{"formula": "ScSbNi2O6", "sg": "R3, No. 146", "case": "-1% biaxial strain in the (11-20) plane", "xc": "vdW-DF2", "remark": "not the ground state", "magnetization M [μ_B/atom]": 0.40}
{"formula": "IrGe", "sg": "P6_3/mmc, No. 194", "xc": "rev-vdW-DF2", "average volume per atom [Å³/atom]": 16.7, "experiment": "IrGe (Pnma): volume = 15.37 Å³/atom (diffraction)"}
{"formula": "Au3GaSb2", "sg": "I4/mmm", "xc": "HSE06", "calculated E_g [eV]": 0.00}
{"formula": "Ca6Se3S2", "sg": "C2/m, No. 12", "xc": "MACE-MPA-0+D3(BJ) (machine-learned potential)", "bulk modulus K [GPa]": 46}
{"formula": "Sc2GeS", "sg": "P6_3/mmc, No. 194", "xc": "LDA", "near-Fermi-level density of states (DOS, window half-width ≈ 0.2 eV) [states/eV per atom]": 0.470}
{"formula": "GeHf3C3Sn", "sg": "Pmm2", "xc": "rVV10", "near-Fermi-level density of states (DOS, window half-width ≈ 0.2 eV) [states/eV per atom]": 0.459}
{"formula": "NbTaW2Mo4", "sg": "P4/mmm", "xc": "PET-MAD-S 1.6 (machine-learned potential)", "bulk modulus K [GPa]": 188}
{"formula": "NiRu2", "sg": "P-3m1, No. 164", "xc": "PBEsol", "ρ_0λ averaged over transport directions [10⁻¹⁶ Ω m²]": 4.356, "basal-plane resistivity scaling figure of merit (ρ_0λ) [10⁻¹⁶ Ω m²]": 3.857, "ρ × λ parallel to the c axis [10⁻¹⁶ Ω m²]": 5.880, "Poisson's ratio (Voigt–Reuss–Hill average)": 0.284, "longitudinal sound velocity v_l (polycrystalline) [km/s]": 6.493, "transverse elastic wave velocity in the polycrystal [km/s]": 3.563}
{"formula": "SrMg2Cu", "sg": "R3m", "xc": "r2SCAN", "basal-plane resistivity scaling figure of merit (ρ_0λ) [10⁻¹⁶ Ω m²]": 11.07, "ρ × λ parallel to the c axis [10⁻¹⁶ Ω m²]": 19.36}
{"formula": "BaCa2Al", "sg": "P4/mmm", "xc": "LDA", "calculated E_g [eV]": 0.00}
{"formula": "Pb3Ta2O8", "sg": "R-3m, No. 166", "xc": "mBEEF", "calculated smallest valence-to-conduction band gap at the same k-point [eV]": 3.620}
{"formula": "TaNiSi4", "sg": "R-3m, No. 166", "xc": "HSE06", "near-Fermi-level density of states (DOS, window half-width ≈ 0.2 eV) [states/eV per atom]": 0.370}